1. CoPtCu (P3m1): MACE-MPA-0 (machine-learned potential) elastic constant C$_{44}$ 58.55 GPa, polycrystalline Poisson's ratio ν (Hill average) 0.324, longitudinal wave velocity of the polycrystalline aggregate 4.610 km s⁻¹, transverse elastic wave velocity in the polycrystal 2.353 km s⁻¹, Debye temperature Θ$_{D}$ from the average sound velocity 331.7 K
2. CdSnPAs (R3m), (11-20) surface, 6.4 Å film: PBE E$_{vac}$ − E$_{F}$ 5.1 eV
3. CSi$_{3}$(11-20) slab (P3m1), 6.7 Å slab: LDA ionization potential 4.8 eV
4. SnSb$_{2}$Te$_{4}$ (R-3m): rev-vdW-DF2 mean atomic volume 33 Å3/atom [experiment: volume = 31.94 Å³/atom (diffraction)]
5. MgHgIn$_{4}$S$_{8}$ (F-43m), Au substituting for Hg, 1 of 4 replaced: r²SCAN length of lattice vector a 10.85 Å, average distance from the dopant site to its 4 nearest neighbors 2.473 Å, ΔV$_{atom}$/V$_{atom}$ -0.535 %
6. WMo2Ge4Si2 (C2/m), (001) surface, 6.2 Å film: PBE (remark: doubtful: it includes the strain energy of another functional's geometry) surface energy 1.4 J m-2
7. Zn$_{3}$InAlO$_{6}$ (R3m), Ga substituting for Zn (site 1 of 3), 1 of 12 replaced: r2SCAN+D4 (remark: doubtful) energy of substitution 0.1 eV
8. hcp Au (P6$_{3}$/mmc): LDA average Fermi velocity 15.34 10⁵ m/s